Calculated properties

orthorhombic RuTa₄W₃ (Pmmm) was studied in the Boltzmann equation for a metal (r2SCAN, scaled by Ziman's formula, with PBEsol's spin-orbit correction), where its electrical resistivity due to phonon scattering at 77 K in the Ziman approximation, using r2SCAN with any correction for spin-orbit interaction equals 1.12 uOhm cm.
Within DFT (r2SCAN), InGaN2 (Pna21) is found to have an average volume per atom of 13.3 A^3/atom.
monoclinic H₆O₆Sr₂Zn (P2₁/c) was studied in r2SCAN+rVV10, where its total magnetic moment per atom equals 0.00 μ_B/atom.
monoclinic BiO₂Rb (C2/c) was studied in r2SCAN+rVV10, where its total magnetic moment per atom equals 0.00 μ_B/atom.
Within DFT (r2SCAN), the (210) surface of KNbO3 (Pm-3m) is found to have a specific surface energy of 1.02 J/m^2.
In the lab, AlLa3 (P63/mmc) shows a density of 5.971 g/cm³ (hexagonal, X-ray density). Within DFT (r2SCAN), Ni3Sn-type AlLa₃ (P6₃/mmc) is found to have a theoretical density of 5.95 g/cm3, an energy above the convex hull of competing phases of -26 meV atom⁻¹, an E_coh of 4.11 eV atom⁻¹ and a total DOS at the Fermi energy of 1.15 per eV per atom.
Experiment gives Tm (P63/mmc) a work function of 3.1 eV (polycrystal, experimental value quoted from Rare Earth Metals and Alloys). Within r2SCAN+rVV10, hcp Tm(101̄0) surface (P6₃/mmc) is found to have a work function of 3.48 eV.
Within hybrid DFT (HSE06), triclinic Ag₂GeHgS₃Te (P1) is found to have a calculated band gap of 1.45 eV.
Within r2SCAN, quasi-harmonic to first order, Mg6Cu16Si7 (Fm-3m) is found to have an average linear CTE at 300 K (r2SCAN) of 15.7 ppm/°C, a r²SCAN mean coefficient of linear thermal expansion (CLTE) between 300 and 1000 K of 16.7 ppm/°C, a thermodynamic Gruneisen parameter γth at T = 300 K from the r2SCAN meta-GGA of 1.97 and an αV BT (300 K, r²SCAN) of 5.60 MPa/K.
hexagonal Al₃CuSc₃Si₂ (P6̄2m) was studied in DFT (r2SCAN), where its theoretical density equals 3.70 g/cm3, its energy above the convex hull of competing phases equals -25 meV atom⁻¹, its E_coh equals 4.67 eV atom⁻¹ and its total DOS at the Fermi energy equals 0.44 per eV per atom.
tetragonal Ga₂Se₅ (I4/m) was studied in HSE06 with spin-orbit coupling, where its calculated band gap equals 2.26 eV.
Within r2SCAN+rVV10, rhombohedral AsBa₂I (R3̄m) is found to have a highest principal lattice thermal conductivity (LTC) at 300 K from an r2SCAN phonon BTE calculation of 2.32 W m-1 K-1.
lithium niobate-type MgO₃Ti(112̄6) surface was studied in DFT (r2SCAN) (remark: may be polar), where its specific surface energy equals 1.71 J/m^2.
BeZnSi2P4 (I-42m) (temperature: 300) was studied in DFT (r2SCAN), where its highest principal lattice thermal conductivity (LTC) at 300 K from an r2SCAN phonon BTE calculation equals 49.39 W m-1 K-1, its mean κ_lat at 300 K with no phonon–isotope scattering (r2SCAN phonon BTE) equals 49.28 W m-1 K-1, its fractional four-phonon contribution to the inverse lifetime of heat-carrying phonons at 300 K from Boltzmann transport theory at the r2SCAN level equals 5.3 %, its Λ50 at 300 K (phonon BTE, r2SCAN) equals 540.9 nm, its aa component of the lattice thermal conductivity tensor at 300 K (BTE with r2SCAN force constants) equals 49.39 W m-1 K-1 and its b-axis κl at T = 300 K obtained by solving the BTE with the r²SCAN functional equals 49.39 W m-1 K-1.
Within DFT (r2SCAN), monoclinic Mg₃Se₂Te(101̄) surface (C2/c) is found to have a specific surface energy of 0.32 J/m^2.
monoclinic Cu₂MnTe₃ (P2₁/m) was studied in DFT (r2SCAN), where its middle principal plasma frequency normalised by the highest equals 0.57, its solar absorptivity of a planar surface equals 60 %, its T_vis (daylight, 10 nm thick film) equals 53 %, its plasmonic figure of merit −ε′/ε″ at 633 nm equals 0.00, its reflectance R at λ = 633 nm equals 29 % and its ΔR between polarizations at 633 nm equals 12 points.